Ti3ZrGe4Si4 (C2), uniaxial strain ∥ [001]: -0.5% | PBE | calculated energy band gap 0.00 eV
Ru2Ca3O7 (I4/mmm) | PBEsol (remark: doubtful) | largest single-site spin moment (m_max) 1.246 μ_B [experiment: Ru2Ca3O7 (Cmc21): ordered moment = 1.8 μB (for Ru, give or take 0.2, at 3.5 K, by neutron diffraction, on a single crystal)]
ordered Mo5Ge1.5Si1.5 (Fmm2) | MACE-MPA-0 (machine-learned potential) | lowest ω_opt(Γ) (< 0 if imaginary) 78.04 1/cm
TaPb2ScO6 (Pmm2) | MACE-MPA-0 (machine-learned potential) | lowest ω_opt(Γ) (< 0 if imaginary) -75.14 1/cm
ordered Cd0.5Hg0.5Se (R3m) | PBEsol | formation energy from the elements -0.38 eV atom⁻¹
Bi2Te2Se, atomically thin sheet, biaxially strained in plane by +3% | PBE | hole effective mass mh* harmonically averaged over directions 0.614 m0 | E_strained − E_unstrained 12.10 meV atom⁻¹ | mean in-plane 2D stress (positive = tensile) 1.884 N/m
AlSc2N3 (Immm) | PBEsol | hole effective mass mh* harmonically averaged over directions 0.405 m0
YO (F-43m), +2% biaxial strain in the (110) plane | SCAN | calculated energy band gap 0.00 eV